β-white P: theory against experiment

Volume: calculated: DFT-LDA 22.45 Å³/atom; r²SCAN+D3(BJ)-ATM 26.21 Å³/atom; r²SCAN+D3(BJ) 25.84 Å³/atom; rVV10 25.88 Å³/atom; HSE06+D3(BJ) 23.33 Å³/atom; PET-MAD-S 1.6+D3(BJ) (machine-learned potential) 25.77 Å³/atom; r²SCAN+rVV10 26.06 Å³/atom | lab: 26.47 Å³/atom (158 K, diffraction)
Band gap: calculated: r²SCAN+D3(BJ)-ATM 3.26 eV; HSE06+D3(BJ) 3.28 eV; DD-r²SCANH 4.37 eV; HSE06 hybrid DFT 3.77 eV; DFT-LDA 2.80 eV; r²SCAN+D3(BJ) 3.20 eV; r²SCAN+rVV10 3.19 eV; rVV10 2.70 eV; an optimally tuned hybrid 4.64 eV | lab: 1.9 eV (fibrous red phosphorus)
Density: calculated: r²SCAN+rVV10 1.97 g/cm³; r²SCAN+D3(BJ) 1.99 g/cm³ | lab: 1.88 g/cm³ (β white, low-temperature phase, actual measurement temperature unclear)